According to r2SCAN+rVV10, CsCa4Hg2TlC16 (space group P-3m1) has a bulk modulus of 86 GPa.
At the DFT (r2SCAN) level, the (11-2) surface plane of Sc4SeS5 (space group C2/m) shows a surface energy of 0.49 J/m².
According to hybrid DFT (HSE06), BeAl3SiAs5 (space group P2) has a magnetic moment of 0.00 μB per atom.
At the DFT (r2SCAN) level, Ca2AgCd3As4 (space group Pm) shows a density of 5.78 g/cm³, an energy above competing phases of 40 meV/atom, a cohesive energy of 2.83 eV/atom and a states at Fermi level of 0.27 per eV per atom.
At the DFT (r2SCAN) level, Ti2GeO6 (space group P321) shows a density of 4.90 g/cm³, an energy above competing phases of 31 meV/atom and a cohesive energy of 6.16 eV/atom.
According to DFT (r2SCAN), LuPa3N4 (space group R-3m) has a bulk modulus of 216 GPa.
At the HSEsol level, NaTh2P3 (space group Immm) shows a volume of 25.3 Å³ per atom.
According to DFT (r2SCAN), AuTaO3 (space group C2/m) has a formation energy of -2.10 eV per atom.
According to DFT (r2SCAN), CuAlF4 (space group P21/c) has a computed band gap of 2.32 eV.
At the DFT (r2SCAN) level, the (100) surface of NdOsGeSi2 (space group I4mm) shows a work function of 4.24 eV.
At the r2SCAN+rVV10 level, the (001) surface plane of ZnNiP2S6 (space group P21) shows a surface energy of 0.47 J/m².
According to an estimate of Ce³⁺'s light (PBEsol ΔSCF and a learned potential's force constants), GdH9C6O9 (space group P21) has an estimated Stokes shift of Ce³⁺ of 0.56 eV and an estimated width of each of Ce³⁺'s two emission bands at 300 K of 331 meV.